Calculated properties

Task: estimate the r²SCAN result for GdScSi in I4/mmm.
Answer: number of electrons in occupied 3p states per Si atom 3.3 and occupied Si 3p band centre relative to EF -2.09 eV

Q: What does r²SCAN give for KIn₃O₂F₆ in P-3m1?
A: The electric field gradient Vzz at F is -6.49 ×10²¹ V/m² and the F quadrupolar asymmetry parameter ηQ is 0.79.

Task: estimate the HSE result for BaPdNp2S4 in Cmcm.
Answer: theoretical Eg^dir 0.98 eV

Q: What does r²SCAN give for ordered RhIn₀.₅Ga₀.₅ in P4/mmm?
A: The number of electrons in occupied 4d states per Rh atom is 8.5, the occupied Rh 4d band centre relative to EF is -2.71 eV, the number of electrons in occupied 5s states per In atom is 0.9, the occupied In 5s band centre relative to EF is -7.35 eV, the number of electrons in occupied 5p states per In atom is 2.0 and the occupied In 5p band centre relative to EF is -4.55 eV.

Task: estimate the r²SCAN result for Ca₃Ni₇Al₂ in R-3m (remark: metallic, and in good metals electrons carry most of the heat).
Answer: ratio of bulk to shear moduli (K/G) 2.04, longitudinal speed of sound 5.60 km s⁻¹, transverse speed of sound 3.05 km s⁻¹, average sound speed v_avg 3.40 km s⁻¹, θD 411 K and κL,min 1.1 W/m-K

Q: What does r2SCAN+U give for ε-iron oxyhydroxide in Pmn2₁?
A: The shear modulus μ is 90.9 GPa, the modulus of elasticity is 226 GPa, the Poisson's ratio σ is 0.24, the density is 4.43 g/cm³, the bulk modulus under hydrostatic loading is 144 GPa and the universal anisotropy is 0.15.
In experiments on FeO(OH) (Pmn21), the bulk modulus is 135 GPa (synchrotron X-ray diffraction). In experiments on FeO(OH) (goethite, Pnma), the density is 4.28 g/cm³ (specific gravity).

Task: estimate the r²SCAN result for SrNiIO₆ in C2.
Answer: C46 -18.8 GPa

Q: What does r²SCAN give for AuZn₁₂Ga₆ in R-3?
A: The electric field gradient Vzz at Ga is 5.06 ×10²¹ V/m², the Ga quadrupolar asymmetry parameter ηQ is 0.49, the Ga quadrupolar coupling magnitude is 20.9 MHz and the Ga NQR frequency ν_NQR (highest line) is 10.9 MHz.

Q: What does r²SCAN give for ScInAl₂ in P4/mmm?
A: The bare intraband plasma frequency ħω_p is 5.78 eV, the smallest principal Drude plasma energy ħω_p is 5.61 eV, the lowest bulk plasmon energy is 14.04 eV, the solar energy absorption of an opaque layer is 39 %, the luminous transmittance of a 10 nm thick film is 11 % and the spectral width of the hyperbolic regime is 0.00 eV.

Q: What does r²SCAN give for Cs₂Ni₂US₄ in C2/m?
A: The D(EF) is 0.45 per eV per atom.

Task: estimate the r²SCAN result for Pd₈AuBi₂ in C2/m.
Answer: number of electrons in occupied 4d states per Pd atom 9.4, occupied Pd 4d band centre relative to EF -2.45 eV, number of electrons in occupied 5d states per Au atom 9.7, occupied Au 5d band centre relative to EF -3.98 eV, number of electrons in occupied 6s states per Bi atom 1.7 and occupied Bi 6s band centre relative to EF -11.20 eV

Task: estimate the r²SCAN result for MgV6Ge6 in P6/mmm (remark: metallic, and in good metals electrons carry most of the heat).
Answer: ratio of bulk to shear moduli (K/G) 1.64, longitudinal speed of sound 6.38 km s⁻¹, transverse speed of sound 3.70 km s⁻¹, average sound speed v_avg 4.10 km s⁻¹, θD 493 K and κL,min 1.2 W/m-K

Task: estimate the r²SCAN result for Li₈NbO₆ in P-1.
Answer: C45 1.8 GPa, C46 -17.8 GPa and C56 -0.9 GPa

Q: What does r2SCAN with spin–orbit coupling give for La₂CdO₂S₂ in P4₂/nmc?
A: The hole-band spin splitting is 0.00 meV, the α (VB spin splitting) is 0.00 eV Å, the magnitude of the conduction-band spin splitting is 0.00 meV and the spin-splitting parameter α of the conduction band is 0.00 eV Å.

Q: What does r²SCAN give for YMgCu₂Ge₂ in P-3m1?
A: The number of electrons in occupied 4d states per Y atom is 2.2, the occupied Y 4d band centre relative to EF is -2.51 eV, the number of electrons in occupied 3d states per Cu atom is 9.7, the occupied Cu 3d band centre relative to EF is -3.42 eV, the number of electrons in occupied 4s states per Ge atom is 1.5 and the occupied Ge 4s band centre relative to EF is -8.96 eV.

Q: What does r2SCAN+rVV10 give for KNH₂ (potassium amide) in P2₁/m?
A: The average electron effective mass is 0.45 m_0.